Computed values

* wurtzite GaN in P63mc: revPBE+D3(BJ) (remark: without LO-TO splitting) top optical phonon 682 cm-1; vs experiment: highest zone-centre phonon = 692 cm⁻¹ (300 K, inelastic x-ray scattering)
* rhombohedral Hf₂CN in R3̄m, +1.5% uniaxial strain parallel to [0001]: DFT (PBEsol) volume 11.9 Å³/atom
* rhombohedral B₇N₄P₃ in R3m: GFN1-xTB (tight binding) calculated band gap 1.05 eV
* NaBiHf2O6 in R3, on the lattice of NaBiTi2O6: hybrid DFT (HSE06) calculated band gap 3.81 eV
* rock-salt MgS in Fm3̄m, (001) biaxial strain, ε = -2%: PET-OMAD-S (machine-learned potential) energy relative to the unstrained cell 7.703 meV/atom, mean in-plane stress, positive in tension -3.749 GPa
* FePd3PtNi3 in P-4m2: EAM (force field) lowest optical phonon at the zone centre (negative if imaginary) 101.1 cm⁻¹
* monoclinic HfZrO₄ in Pc: DFT (PBEsol) static permittivity 19.4; vs experiment: Hf0.5Zr0.5O2 (ferroelectric orthorhombic, Pca21): static permittivity = 40 (film, 10 nm, C-V measurement)
* Ti2CoAl in P4/mmm: DFT (PBE) volume 14.7 Å³/atom
* monoclinic YSc₄GaN₆ in Cm, same cell size and shape as YSc₄InN₆: DFT (PBEsol) hole mass (harmonic mean over directions) 0.395 m_e
* monoclinic Sc₄O₃S₃ in P2/m: DFT (r2SCAN) volume 15.7 Å³/atom
* cubic Si₇C in P4̄3m: DFT (PBEsol) lattice constant a 5.162 Å, density 2.518 g/cm³, mean distance to the nearest neighbour 2.122 Å, shortest distance from Si to its first shell of neighbours 2.001 Å, longest distance from Si to its first shell of neighbours 2.324 Å
* monoclinic BiSbSe₂Br₂ in P2₁/m: PBE+D3(BJ) mean distance from the Br site to its 2 nearest neighbours 3.023 Å
* cubic PbCdTe₂ in Fd3̄m: MS2 calculated band gap 0.16 eV
* cubic La₄Al₃FeO₁₂ in Im3̄m: DFT-LDA calculated band gap 0.82 eV
* WSeTe in P-6m2, -1.5% biaxial strain in the (0001) plane: PBE+D3(BJ) (remark: doubtful) mean electronic relative permittivity 15.91, long-wavelength refractive index (mean over directions) 3.988
* trigonal TiCl₂ in P3̄m1, 1 GPa: optB88-vdW density of states within about 0.2 eV of the Fermi level 0.679 states/eV per atom
* trigonal TaSnS₄ in P3̄m1: DFT (r2SCAN) (remark: doubtful) density of states within about 0.4 eV of the Fermi level 0.354 states/eV per atom
* cubic FeAl in Pm3̄m, +1.6% (001) biaxial strain, out-of-plane dimension fixed: PET-OMat-S (machine-learned potential) energy relative to the unstrained cell 6.505 meV/atom, mean in-plane stress, positive in tension 5.297 GPa
* orthorhombic Cd₂SbNbAs₄ in Pmm2: DFT (r2SCAN) energy of formation -0.05 eV/atom
* beta-Y₂Si₂O₇, shear strain of +3.38% between the [010] and [100] directions: DFT (PBEsol) (remark: doubtful: it includes the strain energy of another functional's geometry) energy relative to the unstrained cell 2.399 meV/atom
* orthorhombic TiW₂NbC₄ in Pmm2: DFT-LDA density of states within about 0.2 eV of the Fermi level 0.637 states/eV per atom
* β-brass (CuZn) in Pm-3m, -3.6% biaxial strain in the (110) plane: DFT (PBE) density of states within about 0.2 eV of the Fermi level 0.245 states/eV per atom, mean Fermi velocity 13.16 10⁵ m/s, energy relative to the unstrained cell 26.54 meV/atom, mean in-plane stress, positive in tension -10.10 GPa
* tetragonal IrRhAl₂ in P4/mmm, (001) biaxial strain, ε = -1%: revTPSS density of states within about 0.2 eV of the Fermi level 0.317 states/eV per atom, mean Fermi velocity 4.170 10⁵ m/s, energy relative to the unstrained cell 3.011 meV/atom, mean in-plane stress, positive in tension -3.339 GPa
* Ti2WMoS8 in P3m1: r2SCAN+rVV10 (remark: doubtful: it includes the strain energy of another functional's geometry) energy of formation -1.18 eV/atom
* Sn₃SO₆, nanosheet: DFT-LDA electron affinity 3.64 eV
* InGa2Sb2As in Imm2: PET-OMat-S (machine-learned potential) bulk modulus 45 GPa
* TiSn2Si3O12 in P2, -1% biaxial strain in the (100) plane: DFT (PBEsol) calculated band gap 3.38 eV
* cubic MgFe₆O₈ in Fm3̄m: DFT (r2SCAN) calculated gap between filled and empty bands at the mesh's k-points, which can be wider than the band gap (0 if under 0.1 eV) 0.00 eV
* trigonal RhCo₄Ni in P3m1, 4 GPa: DFT (PBEsol) change in volume -1.602 %
* TaVO4 in P-421m, spins alternating (100) planes: DFT (PBEsol) density 7.542 g/cm³, mean distance to the nearest neighbour 1.967 Å
* L12 Ni₃Ge in Pm3̄m: DFT (r2SCAN) mean Fermi velocity 1.678 10⁵ m/s
* GeSi3O8 in Cmmm: DFT-LDA calculated smallest direct gap 3.962 eV